First-principles data

crystal & case & observed & method & remark & result \\
\hline
polar orthorhombic (Pca21) HfO2 with La on 6.25% of the cation sites and compensating vacancies on 1.56% of the O sites & stress-free, one quasi-random Hf30La2O63 cell, uniform polarization reversal with oxygen crossing the cation planes, through Pbcm & - & HSE06 on r2SCAN+rVV10 geometries & - & computed E_gap (at the transition state) 5.0 eV \\
monoclinic (P21/c) Hf0.5Zr0.5O2 with Lu on 6.25% of the cation sites and compensating vacancies on 1.56% of the O sites & clamped to the polar phase's (111) plane at +2% biaxial strain, in its own lowest orientation, one quasi-random Hf15Zr15Lu2O63 cell & - & DFT-LDA & not checked against measurements & computed E_gap (counting any defect levels) 3.4 eV \\
tetragonal (P42/nmc) ZrO2 with Ti on 6.25% of the cation sites & stress-free, one quasi-random Zr30Ti2O64 cell & - & HSE06 hybrid DFT & not checked against measurements & computed E_gap (counting any defect levels) 5.2 eV \\
monoclinic P21/c ZrO2 with 12.5% cation-site Sc doping and 3.12% of O sites vacant for charge compensation & stress-free, one quasi-random Zr28Sc4O62 cell & - & HSE06 on r2SCAN+rVV10 geometries & not checked against measurements & computed E_gap (counting any defect levels) 4.9 eV \\
tetragonal (P42/nmc) ZrO2 with Nd on 12.5% of the cation sites and compensating vacancies on 3.12% of the O sites & stress-free, one quasi-random Zr28Nd4O62 cell & - & r2SCAN+rVV10 & not checked against measurements; 4f levels left out & computed E_gap (counting any defect levels) 4.3 eV \\
Zr-doped polar orthorhombic (Pca2_1) HfO2 with Zr on 75% of cation sites, the dopants filling adjacent cation planes normal to the polar phase's c axis in turn & stress-free, Zr24Hf8O64 cell & - & HSE06 on r2SCAN+rVV10 geometries & - & computed E_gap (counting any defect levels) 5.6 eV \\
zinc- and hafnium-codoped wurtzite GaN, with 12.5% and 12.5% of cation sites occupied, respectively & stress-free, one quasi-random Ga36Zn6Hf6N48 cell, lowest unconstrained path found for polarization reversal in 48 formula units & - & HSE06 on r2SCAN+rVV10 geometries & - & computed E_gap (at the transition state) 2.4 eV \\
polar orthorhombic (Pca21) HfO2 with La on 6.25% of the cation sites and compensating vacancies on 1.56% of the O sites & (001) film at -2% biaxial strain, one quasi-random Hf30La2O63 cell & - & r2SCAN meta-GGA & not checked against measurements & computed E_gap (counting any defect levels) 4.1 eV \\
monoclinic P21/c ZrO2 co-doped with Ca (3.12%) and Ta (6.25%) on the cation sublattice & stress-free, one quasi-random Zr29Ta2CaO64 cell & - & HSE06 on r2SCAN+rVV10 geometries & not checked against measurements & computed E_gap (counting any defect levels) 5.1 eV \\
HfO2 (Pca2₁) doped with Te at 6.25% of the cation sublattice & stress-free, one quasi-random Hf30Te2O64 cell & - & HSE06 on r2SCAN+rVV10 geometries & not checked against measurements & computed E_gap (counting any defect levels) 4.8 eV \\
2L-WSe2 on 1L-MoSe2 (AbA BaB AbA stacking) & sites lettered from the bottom, anions in capitals, strained to a common lattice & - & optB86b-vdW & not checked against measurements & computed E_gap 1.1 eV \\
polar orthorhombic (Pca21) Hf0.5Zr0.5O2 with Ga on 6.25% of the cation sites and compensating vacancies on 1.56% of the O sites & (001) film at +1% biaxial strain, one quasi-random Hf15Zr15Ga2O63 cell & - & HSE06 on r2SCAN+rVV10 geometries & not checked against measurements & computed E_gap (counting any defect levels) 5.1 eV \\
orthorhombic LaLuO3 & - & optical gap = 5.6 eV (at an unstated temperature, on a single crystal) & HSE06 on r2SCAN+rVV10 geometries & 4f levels left out & computed E_gap 6.6 eV \\
tetragonal P42/nmc phase of ZrO2 with Al (6.25% of cation sites) and Ge (3.12% of cation sites), charge-balanced by vacancies on 1.56% of the O sublattice & stress-free, one quasi-random Zr29Al2GeO63 cell & - & r2SCAN+rVV10 & not checked against measurements & computed E_gap (counting any defect levels) 4.4 eV \\
Al-doped rutile TiO2 with 1 Al replacing Ti and 1 interstitial H per 8 formula units & lowest arrangement found, (001) film at +2% biaxial strain, space group P1 & - & HSE06 on r2SCAN+rVV10 geometries & not checked against measurements & computed E_gap 3.7 eV \\
TiO2 (brookite, 16 f.u.) with Mg-for-Ti substitution (×1) and O vacancy (×1) & lowest arrangement found, stress-free, space group P1 & - & HSE06 on r2SCAN+rVV10 geometries & not checked against measurements; the brookite cell's phonons weren't tested & computed E_gap 4.0 eV \\